Computed values

DFT-PBEsol run on Mn7Ti6H2 (space group C2/m) finished: volume per atom = 11.4 Å3/atom
DFT-r2SCAN run on anti-Ruddlesden-Popper Bi2Ba4O finished: volume per atom = 37.6 Å3/atom
DFT-HSE06 run on LiBeCO3F (space group R3) finished: volume per atom = 11.9 Å3/atom
r²SCAN+U run on Co4CaO8 (space group C2/m) finished: volume per atom = 11.5 Å3/atom
DFT-r2SCAN run on Pb3Pd5Ba (space group Cmcm) finished: volume per atom = 23.0 Å3/atom
DFT-r2SCAN run on Li2CsAsS4 (space group I-42m) finished: volume per atom = 25.4 Å3/atom
r²SCAN+U run on Sc2O3 (space group R-3c) finished: volume per atom = 11.7 Å3/atom; vs experimental value: Sc2O3 (Ia-3): volume = 11.96 Å³/atom (diffraction)
DFT-r2SCAN run on Ti3AlMn2O8 (space group R-3m) finished: volume per atom = 10.8 Å3/atom